CeRu2Si2 (I4/mmm), -1.5% biaxial strain in the (001) plane
functional: SevenNet-0 (machine-learned potential)
average volume per atom: 16.9 Å³/atom
measured: unstrained CeRu2Si2 (I4/mmm): volume = 17.15 Å³/atom (diffraction)

GeSi<sub>5</sub>C<sub>6</sub> (P31m)
functional: LDA
average volume per atom: 10.3 Å³/atom

β-SnTe
functional: LDA
average volume per atom: 30.1 Å³/atom
measured: volume = 31.55 Å³/atom (diffraction)

purple plague (AuAl<sub>2</sub>), at 6 GPa
functional: rSCAN
average volume per atom: 17.3 Å³/atom
measured: AuAl2 (Fm-3m) at ambient pressure: volume = 18.00 Å³/atom (diffraction)

Eu2CrC2 (Pnma)
functional: PBE+U
average volume per atom: 19.5 Å³/atom

Cd3SeTe2 (Imm2), +1.5% biaxial strain in the (010) plane
functional: PET-MAD-S 1.6 (machine-learned potential)
average volume per atom: 33.6 Å³/atom

hafnium titanium niobium carbide (HfTi<sub>4</sub>NbC<sub>6</sub>) (P3m1)
functional: optB88-vdW
average volume per atom: 10.9 Å³/atom

Ta2PdS6 (C2/m)
functional: rev-vdW-DF2
average volume per atom: 19.2 Å³/atom
measured: volume = 19.25 Å³/atom (diffraction)

Ta2W2C3N (Fmm2), -3% biaxial strain in the (001) plane
functional: PET-MAD-S 1.6 (machine-learned potential)
average volume per atom: 10.4 Å³/atom

PdNiTe4 (P2/m), -3% biaxial strain in the (001) plane
functional: vdW-DF-C09
average volume per atom: 22.7 Å³/atom

niobium manganese silicide (Nb<sub>5</sub>Mn<sub>5</sub>Si<sub>6</sub>) (P31m)
functional: PET-OMat-S (machine-learned potential)
average volume per atom: 14.5 Å³/atom

tetragonal CaTiO<sub>3</sub> (I4/mcm), +1% biaxial strain in the (001) plane
functional: PET-MAD-S 1.6 (machine-learned potential)
average volume per atom: 11.3 Å³/atom
measured: unstrained CaTiO3 (I4/mcm): volume = 11.76 Å³/atom (298 K, diffraction)

Ti3Mo2Cu5 (P3m1)
functional: EAM (force field)
average volume per atom: 15.1 Å³/atom

Hf2NbMoN4 (P-6m2), +0.5% biaxial strain in the (0001) plane
functional: PET-OMAD-S (machine-learned potential)
average volume per atom: 10.8 Å³/atom

zinc-blende InSb, -0.8% uniaxial strain along [111]
functional: CHGNet 0.3.0+D3(BJ) (machine-learned potential)
average volume per atom: 35.3 Å³/atom
measured: unstrained InSb (F-43m): volume = 33.85 Å³/atom (diffraction)

barium antimonide (BaSb<sub>2</sub>) (P2<sub>1</sub>/m)
functional: PBEsol
average volume per atom: 33.7 Å³/atom